Simulation summary

Sn5Te6 (C2/m), (10-1) surface / r2SCAN+rVV10 / work function: 4.7 eV
B6P (10-11) surface (R-3m, #166) / r2SCAN+rVV10 / ionization potential (IP): 6.1 eV
Y15MoPt16P16 (Fmm2, #42) / r²SCAN / maximum on-site magnetic moment: 1.89 Bohr magnetons / magnetization: 0.00 T / absolute spin polarisation at the Fermi level: 0.00 % / energy change from FM to the most stable non-FM ordering: -12 meV per magnetic atom
CrTi15N16 (Im-3m, #229), single chromium impurity atom / GGA-PBEsol / dopant solution energy: 0.09 eV / dissolution energy per dopant atom at saturation: 0.52 eV / solute misfit volume ΔV: -1.8 Å³ / binding energy of the impurity-vacancy pair: 0.00 eV
Ca3Cu3Ga8 (Immm, #71) / r²SCAN / net magnetization: 0.0 μ_B/atom
CsCl-type NiAl (110) surface, slab: large / RPBE / DFT (RPBE) adsorption energy for C*: 2.54 eV / DFT (RPBE) adsorption energy for O*: -0.38 eV / DFT-RPBE ΔΔE_ads(C − O): 2.92 eV
AgCuAl2S4 (101) surface (I-4, #82) / r²SCAN / surface formation energy: 0.5 J m-2
LiCa4B3N6 (111) surface (Im-3m, #229) / r²SCAN (remark: perhaps lowered by a distortion) / surface formation energy: 1.4 J m-2
Cs4RuO4 (C2/m) / r²SCAN / mean atomic volume: 25 A^3/atom
CuVP2Se6 (P1, #1) / r2SCAN+rVV10 / density: 4.76 g/cc / energy relative to competing phases: -6 meV/atom / E_coh per atom: 3.61 eV/atom
MnNi3Ga (C2/c, #15) / r²SCAN / enthalpy of formation: -0.3 eV/atom
Hg2CdTe3 (22-1) surface (Cc, #9) / r2SCAN+rVV10 / surface formation energy: 0.3 J m-2
CaY2O4 (Fd-3m, #227) / r2SCAN+U, scaled to measurement / photoluminescence (PL) emission energy of divalent manganese from r2SCAN with a Hubbard U correction: 2.72 eV
Mg6ZrS8 (Fm-3m, #225) / r²SCAN / density: 2.90 g/cc / energy relative to competing phases: 18 meV/atom / E_coh per atom: 4.31 eV/atom
Ag2PdP2O7 (C2/c) / r2SCAN+rVV10 / mean atomic volume: 13 A^3/atom; vs expt.: volume 13.71 Å³/atom (293 K, diffraction)
K2NaFeO3 (C2/m), (11-2) surface / r²SCAN / surface formation energy: 0.6 J m-2
Sc2TaCo5B2 (P4/mbm, #127) / r²SCAN (remark: the magnetic order is undecided) / net magnetization: 0.1 μ_B/atom
sudburyite (PdSb) (P6_3/mmc, #194) / r²SCAN / shear modulus μ: 34 GPa / E: 92 GPa
NiAl2O4 (Imma), (013) surface / r2SCAN+U (remark: may be polar) / surface formation energy: 1.8 J m-2
Sc2PdGa8 (P4/mmm, #123), neutral Sc monovacancy (V_Sc) / r²SCAN / vacancy-induced Δμ_tot: 0.00 Bohr magnetons
Y2InN (Cmcm, #63), neutral N monovacancy (V_N) / r²SCAN / vacancy-induced Δμ_tot: 0.44 Bohr magnetons
Cu2HgGeSe3S (Cm, #8) / r²SCAN / density: 6.22 g/cc / energy relative to competing phases: 11 meV/atom / E_coh per atom: 3.15 eV/atom
YPd5Sn (P4/mmm) / r2SCAN+rVV10 / density: 9.90 g/cc / energy relative to competing phases: 30 meV/atom / E_coh per atom: 5.00 eV/atom / electronic density of states at the Fermi level N(EF): 0.18 per eV per atom
Rb2Pb2Ge2O7 (P-3m1, #164) / G₀W₀@r2SCAN (with r2SCAN's spin-orbit coupling added) / calculated lowest direct energy gap at the G0W0 level including spin–orbit interaction: 5.32 eV / calculated Eg,dir − Eg (G0W0+SOC): 0.17 eV
HoAu3 (Pmmn), (100) surface / r²SCAN / work function: 4.2 eV
Ti4ZnN2 (0001) surface (P6_3/mmc, #194) / r²SCAN (remark: on the Ti side of (0001), next to Ti) / kinetic barrier to dissociation of surface-bound NH3 with the r2SCAN meta-GGA: 0.31 eV / NH3 dissociation TS energy (r2SCAN): -0.568 eV / r2SCAN dissociative adsorption energy of NH3 (adjacent fragments): -3.21 eV
GdO(NO3) (Cmme, #67) / r2SCAN+rVV10 / density: 4.98 g/cc / energy relative to competing phases: 57 meV/atom / E_coh per atom: 5.18 eV/atom
Ag8BiCd16Ga7S32 (Cm, #8) / r2SCANh / net magnetization: 0.0 μ_B/atom
Nb6Zn7 (R-3m) / r²SCAN / shear modulus μ: 99 GPa / E: 247 GPa
MnP4O11 (P2_1/c, #14) / r2SCAN+U / density: 2.65 g/cc / energy relative to competing phases: -15 meV/atom
Ag8In (I4/mmm, #139) / r²SCAN / shear modulus μ: 28 GPa / E: 77 GPa
MnB12S11O54 (P1, #1) / r2SCAN+rVV10 / bulk elastic modulus: 41 GPa